{"compound": "palladium silicide Pd2Si", "space_group": "R-3m", "method": "MS1", "ΔEf [eV per atom]": -0.6, "experiment": "Pd2Si (P-62m): formation enthalpy = -240.2 kJ/mol"}
{"compound": "potassium hafnium zirconium telluride K3Hf2ZrTe6", "space_group": "Cm", "method": "MACE-MPA-0 (machine-learned potential)", "average volume per atom [Å³ per atom]": 32}
{"compound": "LaRu2Si2N", "space_group": "I4/mmm", "system": "under uniaxial strain of +3% in the [110] direction, other dimensions fixed", "method": "HSE06", "remark": "without LO-TO splitting", "highest Γ-point phonon frequency [cm⁻¹]": 949}
{"compound": "PbC2N2S2", "space_group": "P-1", "method": "r2SCAN+rVV10", "lowest q = 0 optical phonon frequency ν_opt (minus sign if imaginary) [cm⁻¹]": 24.19}
{"compound": "Li4HF3", "space_group": "Pm-3m", "method": "DSH", "calculated Eg [eV]": 11.4}
{"compound": "titanium gallium carbide Ti6Ga2C", "space_group": "P-62m", "method": "PBEsol", "remark": "without LO-TO splitting", "highest Γ-point phonon frequency [cm⁻¹]": 578}
{"compound": "Al4P3Sb", "space_group": "Amm2", "system": "uniaxially strained by -3.6% along [100]", "method": "r²SCAN", "calculated minimum direct energy gap [eV]": 0.406}
{"compound": "intermetallic ZrAuHg4", "space_group": "P6/mmm", "method": "OFR2", "average volume per atom [Å³ per atom]": 21}
{"compound": "ZnCd5S2Te4", "space_group": "P3m1", "method": "PET-MAD-S 1.6 (machine-learned potential)", "K0 [GPa]": 45}
{"compound": "intermetallic Mg2Y", "space_group": "P6/mmm", "method": "LDA", "ΔEf [eV per atom]": -0.1, "experiment": "Mg2Y (P63/mmc): formation enthalpy = -36.01 kJ/mol (calorimetry)"}
{"compound": "YSc2AlN4", "space_group": "R-3m", "system": "+0.8% biaxial strain in the (10-10) plane", "method": "TASK", "calculated minimum direct energy gap [eV]": 2.117}
{"compound": "lithium magnesium tin selenide Li2MgSnSe4", "space_group": "P2/m", "method": "PET-OMat-S (machine-learned potential)", "lowest q = 0 optical phonon frequency ν_opt (minus sign if imaginary) [cm⁻¹]": 56.33}